Measurements on unstrained Li2O (Fm-3m) find a volume of 8.18 Å³/atom (diffraction). rigid-ion Morse (force field) predicts that antifluorite lithia (uniaxial strain ∥ [110]: +1.6%) has a V/N of 8.3 Å³/atom.